DFT results

1. MnFePdNi5 (P4/mmm): DFT (r2SCAN) largest on-site spin moment 3.804 Bohr magnetons
2. Hf<sub>2</sub>NiCu (Amm2): DFT (PBEsol) formation enthalpy -0.31 eV/atom
3. spinel ZnIn<sub>2</sub>S<sub>4</sub>: PET-OMat-S (machine-learned potential) formation enthalpy -0.62 eV/atom
4. AgIn<sub>2</sub>S<sub>4</sub> (I4/mmm): PET-OMat-S (machine-learned potential) formation enthalpy 0.09 eV/atom
5. Si<sub>3</sub>CSn<sub>2</sub> (P3m1), (0001)-plane biaxial strain: +3%: rev-vdW-DF2 density of states N(E) averaged over approximately E<sub>F</sub> ± 0.2 eV 0.096 states/eV per atom, strain energy per atom 18.17 meV/atom, ⟨σ<sub>∥</sub>⟩ (tension positive) 4.481 GPa
6. ZrNBr, two-dimensional crystal, biaxially strained in plane by -2%: DFT (PBEsol) valence band maximum below the vacuum level 6.15 eV
7. AuIn<sub>2</sub>Sn<sub>2</sub> (C2/c), under uniaxial strain of +1.2% in the [001] direction: DFT (r2SCAN) density of states N(E) averaged over approximately E<sub>F</sub> ± 0.2 eV 0.402 states/eV per atom, uniaxial stress σ (positive in tension) 0.323 GPa
8. ZrSiO<sub>4</sub> (C2): DFT (PBEsol) (remark: doubtful) V/N 23.3 Å^3/atom [observed: ZrSiO4 (I41/amd): volume = 10.95 Å³/atom (diffraction)]
9. As (Cmce): RPBE density of states N(E) averaged over approximately E<sub>F</sub> ± 0.4 eV 0.102 states/eV per atom
10. MgSiO<sub>3</sub> (C2/m), +2.25% [010] uniaxial strain, lateral dimensions fixed: rigid-ion Morse (force field) (remark: without LO-TO splitting) ω<sub>max</sub>(Γ) 910 cm^-1 [observed: unstrained MgSiO3 (R-3): highest zone-centre phonon = 802 cm⁻¹ (powder, 293 K, Raman spectroscopy)]
11. Mo<sub>2</sub>S<sub>3</sub>Se (P3m1): PBE+D3(BJ) theoretical E<sub>g</sub>^dir 1.329 eV
12. Ge2N2O (Imm2): SevenNet-l3i5 (machine-learned potential) formation enthalpy -0.55 eV/atom
13. B<sub>2</sub>S<sub>2</sub>Te (I4<sub>1</sub>md): DFT (PBEsol) hole eff. mass (directional harmonic avg.) 0.434 m0
14. MgZn<sub>3</sub>O<sub>4</sub> (Cc), (001)-plane biaxial strain: -2%: PET-OMat-S (machine-learned potential) V/N 12.1 Å^3/atom
15. SrAg<sub>4</sub>AsSb (R3m): r2SCAN+rVV10 density of states N(E) averaged over approximately E<sub>F</sub> ± 0.2 eV 0.131 states/eV per atom
16. FeSbAs (Pmn2<sub>1</sub>), (001)-plane biaxial strain: -1%: PET-OMAD-S (machine-learned potential) (remark: without LO-TO splitting) ω<sub>max</sub>(Γ) 315 cm^-1
17. FeAsO3 (R3m): DFT (PBEsol) (remark: not the ground state) largest on-site spin moment 3.956 Bohr magnetons
18. Cu6TaNbTe8 (P-42m), +0.8% biaxial strain in the (110) plane: DFT (PBEsol) theoretical VBM–CBM gap 0.95 eV
19. calcite-type GaBO<sub>3</sub> (R-3c): DFT (PBE) formation enthalpy -2.10 eV/atom
20. Na<sub>7</sub>MnAs<sub>4</sub> (P-42m), under 1 GPa: DFT (PBE) largest on-site spin moment 2.703 Bohr magnetons
21. rutile-type WO<sub>2</sub>, (001)-plane biaxial strain: -1.2%: DFT (PBEsol) strain energy per atom 7.212 meV/atom, ⟨σ<sub>∥</sub>⟩ (tension positive) -8.462 GPa
22. RbNb2O6 (Fd-3m): PET-OMat-S (machine-learned potential) lowest q = 0 optical phonon frequency ν<sub>opt</sub> (minus sign if imaginary) -66.39 cm^-1
23. MnP-type PtSi, under uniaxial strain of -1% in the [010] direction: DFT (PBE) V/N 15.3 Å^3/atom [observed: unstrained PtSi (Pnma): volume = 14.79 Å³/atom (diffraction)]
24. LiAgCl2 (R-3m), -3% uniaxial strain along [0001], other dimensions held: r2SCAN+rVV10 average electron effective mass 0.40 m0